{"formula": "Zr₂Ge", "sg": "I4/mcm", "xc": "HSE06 hybrid DFT", "bulk modulus in HSE06 [GPa]": 131, "shear modulus in HSE06 [GPa]": 95, "Young's modulus in HSE06 [GPa]": 230}
{"formula": "Pd₂HgPb", "sg": "Fm3̄m", "xc": "HSE06 hybrid DFT", "bulk modulus in HSE06 [GPa]": 109, "shear modulus in HSE06 [GPa]": 26, "Young's modulus in HSE06 [GPa]": 71}
{"formula": "Th₂TiWN₆", "sg": "R3", "xc": "HSE06 hybrid DFT", "bulk modulus in HSE06 [GPa]": 193, "shear modulus in HSE06 [GPa]": 75, "Young's modulus in HSE06 [GPa]": 199}
{"formula": "K₂SiF₆", "sg": "Fm3̄m", "xc": "HSE06 hybrid DFT", "remark": "relaxed again to a volume 10% larger than its try's", "bulk modulus in HSE06 [GPa]": 20, "shear modulus in HSE06 [GPa]": 10, "Young's modulus in HSE06 [GPa]": 25}
{"formula": "LuCu2O4", "sg": "I41/a", "xc": "HSE06 hybrid DFT", "bulk modulus in HSE06 [GPa]": 179, "shear modulus in HSE06 [GPa]": 81, "Young's modulus in HSE06 [GPa]": 211}
{"formula": "Ba₃B₁₆O₈", "sg": "C2", "xc": "HSE06 hybrid DFT", "bulk modulus in HSE06 [GPa]": 149, "shear modulus in HSE06 [GPa]": 114, "Young's modulus in HSE06 [GPa]": 273}
{"formula": "Ti₃B₄C", "sg": "P6₃/mmc", "xc": "HSE06 hybrid DFT", "bulk modulus in HSE06 [GPa]": 271, "shear modulus in HSE06 [GPa]": 260, "Young's modulus in HSE06 [GPa]": 590}
{"formula": "NbBO4", "sg": "I41/amd", "xc": "HSE06 hybrid DFT", "bulk modulus in HSE06 [GPa]": 286, "shear modulus in HSE06 [GPa]": 162, "Young's modulus in HSE06 [GPa]": 409}
{"formula": "BiTi₁₁N₁₁", "sg": "P4/nmm", "xc": "HSE06 hybrid DFT", "bulk modulus in HSE06 [GPa]": 145, "shear modulus in HSE06 [GPa]": 103, "Young's modulus in HSE06 [GPa]": 250}
{"formula": "Tl6Se2S", "sg": "P-3", "xc": "HSE06+D3", "bulk modulus in HSE06 [GPa]": 24, "shear modulus in HSE06 [GPa]": 10, "Young's modulus in HSE06 [GPa]": 27, "mean sound speed [km/s]": 1.19, "shear modulus of the softest plane and direction [GPa]": 6.3}
{"formula": "B19 WIr", "xc": "HSE06 hybrid DFT", "bulk modulus in HSE06 [GPa]": 375, "shear modulus in HSE06 [GPa]": 204, "Young's modulus in HSE06 [GPa]": 518}
{"formula": "Zr₇Ir₂B₁₀", "sg": "Cmmm", "xc": "HSE06 hybrid DFT", "bulk modulus in HSE06 [GPa]": 241, "shear modulus in HSE06 [GPa]": 197, "Young's modulus in HSE06 [GPa]": 464}
{"formula": "BaB5O4", "sg": "Pmn21", "xc": "HSE06 hybrid DFT", "bulk modulus in HSE06 [GPa]": 148, "shear modulus in HSE06 [GPa]": 102, "Young's modulus in HSE06 [GPa]": 249}
{"formula": "WCoB", "sg": "Pnma", "xc": "HSE06 hybrid DFT", "bulk modulus in HSE06 [GPa]": 370, "shear modulus in HSE06 [GPa]": 226, "Young's modulus in HSE06 [GPa]": 564}
{"formula": "TiMoO₄F₂", "sg": "Pm", "xc": "HSE06+D3", "bulk modulus in HSE06 [GPa]": 52, "shear modulus in HSE06 [GPa]": 45, "Young's modulus in HSE06 [GPa]": 105}
{"formula": "θ-TaN", "sg": "P-6m2", "xc": "HSE06 hybrid DFT", "bulk modulus in HSE06 [GPa]": 374, "shear modulus in HSE06 [GPa]": 274, "Young's modulus in HSE06 [GPa]": 660, "experiment": "bulk modulus = 369 GPa (powder, synchrotron XRD in a diamond anvil cell to 41 GPa); TaN (hcp): Young's modulus = 575.6 GPa"}
{"formula": "NaNbF₆", "sg": "Fm3̄m", "xc": "HSE06 hybrid DFT", "bulk modulus in HSE06 [GPa]": 23, "shear modulus in HSE06 [GPa]": 10, "Young's modulus in HSE06 [GPa]": 27, "experiment": "bulk modulus = 14.6 GPa (high-pressure powder diffraction)"}
{"formula": "Tl₂TeO₆", "sg": "P321", "xc": "HSE06 hybrid DFT", "bulk modulus in HSE06 [GPa]": 138, "shear modulus in HSE06 [GPa]": 45, "Young's modulus in HSE06 [GPa]": 122}
{"formula": "Rb₃OI", "sg": "Pm3̄m", "xc": "HSE06 hybrid DFT", "bulk modulus in HSE06 [GPa]": 18, "shear modulus in HSE06 [GPa]": 11, "Young's modulus in HSE06 [GPa]": 28}
{"formula": "Lu₂Ta₃ReRu₉Sn₅", "sg": "I4̄m2", "xc": "HSE06 hybrid DFT", "bulk modulus in HSE06 [GPa]": 224, "shear modulus in HSE06 [GPa]": 131, "Young's modulus in HSE06 [GPa]": 328}
{"formula": "Ti₃BeO", "sg": "Cmcm", "xc": "HSE06 hybrid DFT", "bulk modulus in HSE06 [GPa]": 175, "shear modulus in HSE06 [GPa]": 129, "Young's modulus in HSE06 [GPa]": 310}
{"formula": "KSiC11NF6", "sg": "Pm", "xc": "HSE06+D3", "bulk modulus in HSE06 [GPa]": 106, "shear modulus in HSE06 [GPa]": 61, "Young's modulus in HSE06 [GPa]": 153}
{"formula": "Zn₂RhIr₃S₈", "sg": "P4̄3m", "xc": "HSE06 hybrid DFT", "bulk modulus in HSE06 [GPa]": 122, "shear modulus in HSE06 [GPa]": 56, "Young's modulus in HSE06 [GPa]": 146}
{"formula": "Mg₈GeSi₃O₁₆", "sg": "P4̄m2", "xc": "HSE06 hybrid DFT", "bulk modulus in HSE06 [GPa]": 187, "shear modulus in HSE06 [GPa]": 121, "Young's modulus in HSE06 [GPa]": 298}
{"formula": "Mg₆Sb₃As", "sg": "P3m1", "xc": "HSE06+D3", "bulk modulus in HSE06 [GPa]": 55, "shear modulus in HSE06 [GPa]": 24, "Young's modulus in HSE06 [GPa]": 62, "ratio of bulk to shear modulus": 2.33, "shear modulus of the softest plane and direction [GPa]": 14.8}
{"formula": "Mg₃(BO₃)(CO₃)(OH)", "sg": "C2", "xc": "HSE06 hybrid DFT", "bulk modulus in HSE06 [GPa]": 92, "shear modulus in HSE06 [GPa]": 52, "Young's modulus in HSE06 [GPa]": 132, "Young's modulus over density [GPa cm³/g]": 46.5}
{"formula": "SeO₂", "sg": "Cccm", "xc": "HSE06+D3", "bulk modulus in HSE06 [GPa]": 18, "shear modulus in HSE06 [GPa]": 8, "Young's modulus in HSE06 [GPa]": 20}
{"formula": "BaTa₂Se₄", "sg": "Pmm2", "xc": "HSE06 hybrid DFT", "bulk modulus in HSE06 [GPa]": 70, "shear modulus in HSE06 [GPa]": 35, "Young's modulus in HSE06 [GPa]": 90}
{"formula": "pyrite-type OsTe₂", "xc": "HSE06 hybrid DFT", "bulk modulus in HSE06 [GPa]": 148, "shear modulus in HSE06 [GPa]": 104, "Young's modulus in HSE06 [GPa]": 253}
{"formula": "B8O3S6", "sg": "C2", "xc": "HSE06+D3", "bulk modulus in HSE06 [GPa]": 44, "shear modulus in HSE06 [GPa]": 31, "Young's modulus in HSE06 [GPa]": 76}
{"formula": "CaPbBi₂O₈", "sg": "P2", "xc": "HSE06 hybrid DFT", "bulk modulus in HSE06 [GPa]": 121, "shear modulus in HSE06 [GPa]": 48, "Young's modulus in HSE06 [GPa]": 126}
{"formula": "Nb₂AsP", "sg": "Pmn2₁", "xc": "HSE06 hybrid DFT", "bulk modulus in HSE06 [GPa]": 154, "shear modulus in HSE06 [GPa]": 79, "Young's modulus in HSE06 [GPa]": 202}